Simulation summary

Formula, Symmetry, Case, Functional, Remark, Result, expt.
Ta6WIr5, Cmmm, -, r2SCAN, -, volume 16.1 Å³/atom, -
Ta6FeRu, C2/m, 2/2 SL, PET-OMat-S (machine-learned potential), -, shear modulus (Hill average) 65.48 GPa; Young's modulus (Hill average) 177.5 GPa; Poisson's ratio (Hill average) 0.356; longitudinal speed of sound in a polycrystal 4.344 km/s; transverse speed of sound in a polycrystal 2.056 km/s; elastic Debye temperature 269.7 K, -
manganese disulfide, P-3m1, -, rev-vdW-DF2, -, volume 17.0 Å³/atom, MnS2 (Pa-3): volume 18.76 Å³/atom (diffraction)
Ca4Pt4AlCd, Pmmn, 2/2 SL, PBEsol, -, density of states within about 0.4 eV of the Fermi level 0.418 states/eV per atom, -
LiCoIrSi, F-43m, 1/1 SL, HSE06, -, calculated band gap 0.00 eV, -
Pb3SeSI2, P2/m, 2/2 SL, PBEsol, -, hole mass (harmonic mean over directions) 0.403 m_e, -
C54 titanium disilicide, -, -, r2SCAN, -, volume 14.0 Å³/atom, volume 14.14 Å³/atom (diffraction)
Mo, Im-3m, -, HSE06, -, Poisson's ratio (Hill average) 0.286; longitudinal speed of sound in a polycrystal 6.816 km/s; transverse speed of sound in a polycrystal 3.732 km/s; elastic Debye temperature 497.7 K, "Poisson's ratio 0.31 (polycrystal, 295 K), longitudinal speed of sound 6.29 km/s (293 K), transverse speed of sound 3350 m/s, or 3.35 km/s (bcc), Debye temperature 470 K (calorimetric, low-temperature limit)"
TaPtSe4, P-3m1, 1/1 SL, BEEF-vdW, doubtful: it relaxed to a cell whose proportions differ from the given one's by over 8%, volume 25.0 Å³/atom, -
Nb2Fe, I4/mcm, -, SevenNet-l3i5 (machine-learned potential), -, volume 16.0 Å³/atom, -
CuSiAsS, R3m, -, MACE-MPA-0 (machine-learned potential), -, bulk modulus 67 GPa, -
La2TaNbO8, Cm, 2/2 SL, PBEsol, -, formation energy -3.28 eV/atom, -